Computed values

compound, symmetry, case, functional, result, measured
Sr3GeSe, P3m1, -, PBEsol, lattice constant a 4.917 Å; lattice constant c 8.022 Å; density 4.097 g/cm³; mean distance to the nearest neighbour 3.101 Å, -
SiGeN2O, "Cc, monoclinic", uniaxially strained by -1% along [100], PBE, lattice constant a 9.120 Å; lattice constant b 5.698 Å; lattice constant c 5.035 Å; density 3.675 g/cm³; mean distance to the nearest neighbour 1.705 Å; shortest distance from Ge to its first shell of neighbours 1.777 Å, -
β-MoGe2, "I4/mmm, tetragonal", biaxially strained by -0.5% in the (001) plane, PBEsol, lattice constant a 3.282 Å; lattice constant c 8.213 Å; density 9.055 g/cm³; mean distance to the nearest neighbour 2.667 Å; shortest distance from Mo to its first shell of neighbours 2.676 Å; longest distance from Mo to its first shell of neighbours 2.775 Å, "unstrained MoGe2 (β, I4/mmm): a = 3.313, c = 8.195 Å (X-ray diffraction); unstrained MoGe2 (β, MoSi2 type, I4/mmm): density 8.91 g/cm³ (calculated from X-ray cell)"
Na2CrO4, "Cmcm, orthorhombic", -, PBEsol, lattice constant a 5.860 Å; lattice constant b 9.213 Å; lattice constant c 7.096 Å; density 2.808 g/cm³; mean distance to the nearest neighbour 1.837 Å, "a = 5.862, b = 9.251, c = 7.145 Å (diffraction, on the paper's own axes), density 2.72 g/cm³"